DFT results

MgGeN$_2$ (R-3m), -2% biaxial strain in the (0001) plane / r2SCAN meta-GGA / average ε$_∞$: 5.578 / polarization-averaged long-wavelength refractive index: 2.362 / double refraction (n$_e$ − n$_o$): -0.150
ordered Ga$_{0.5}$Al$_{0.5}$P (P3m1), at 2 GPa / PBEsol+D3(BJ) / average ε$_∞$: 9.391
perovskite KZnF$_3$, +2% uniaxial strain along [001] / DFT (PBE) / average ε$_∞$: 2.368 / polarization-averaged long-wavelength refractive index: 1.539 / double refraction (n$_e$ − n$_o$): 0.001; vs expt.: unstrained KZnF3 (Pm-3m): electronic permittivity 2.17 (single crystal, infrared reflectivity at room temperature), refractive index 1.53 (at 589 nm)
ordered Cd$_{0.5}$Zn$_{0.5}$S$_{0.5}$Se$_{0.5}$ (Pmm2) / DFT (PBEsol) (remark: doubtful) / average ε$_∞$: 7.084 / polarization-averaged long-wavelength refractive index: 2.662